Computed values

At the DFT (r2SCAN) level, cubic iron sesquioxide (Fe2O3) (No. 206) shows a K_0 of 199 GPa. Measurements on Fe2O3 (corundum type, R-3c) find a bulk modulus of 219 GPa (single crystal, 300 K, single-crystal X-ray diffraction).